r2SCAN+rVV10 run on monoclinic RbLiPbS2 (C2/m, no. 12) finished: cell volume per atom = 28.2 Å³ per atom
r2SCAN+rVV10 run on monoclinic TiTeSe (P2/m, no. 10) finished: cell volume per atom = 24.9 Å³ per atom
r²SCAN run on Y1.25Zr3.75Ge3 (P6_3/mcm, no. 193), randomly mixed alloy finished: cell volume per atom = 21.0 Å³ per atom
r2SCAN+U run on α-SrCr2O4 finished: cell volume per atom = 12.6 Å³ per atom [measured: volume 12.51 Å³/atom (diffraction)]
r2SCAN+rVV10 run on orthorhombic TaPtTe5 (Cmcm, no. 63) finished: cell volume per atom = 28.2 Å³ per atom
r2SCAN+rVV10 run on WxSn1−xS2 (x = 0.744) (R3m, no. 160), randomly mixed alloy (remark: The semilocal gap was 0.10 eV narrower at other k-points than at the end members' valleys, so the gap is too wide by about that) finished: cell volume per atom = 19.5 Å³ per atom
r2SCAN+rVV10 run on In0.625Ga0.375Se (P63/mmc), random alloy finished: cell volume per atom = 27.7 Å³ per atom
r²SCAN run on monoclinic Ta6S (C2/c, no. 15) finished: cell volume per atom = 17.5 Å³ per atom [measured: volume 17.44 Å³/atom (diffraction)]
r2SCAN+rVV10 run on monoclinic Y2Br2Cl (C2/m, no. 12) finished: cell volume per atom = 27.6 Å³ per atom
r2SCAN+U run on CaVAlO4 (Pnma, no. 62), randomly mixed alloy finished: cell volume per atom = 10.0 Å³ per atom
r2SCAN+U run on CaxSr1−xV4O9 (x = 0.25) (P4/n, no. 85), randomly mixed alloy finished: cell volume per atom = 13.0 Å³ per atom
r²SCAN run on AlxY1−xB2 (x = 0.25) (P6/mmm, no. 191), randomly mixed alloy finished: cell volume per atom = 11.6 Å³ per atom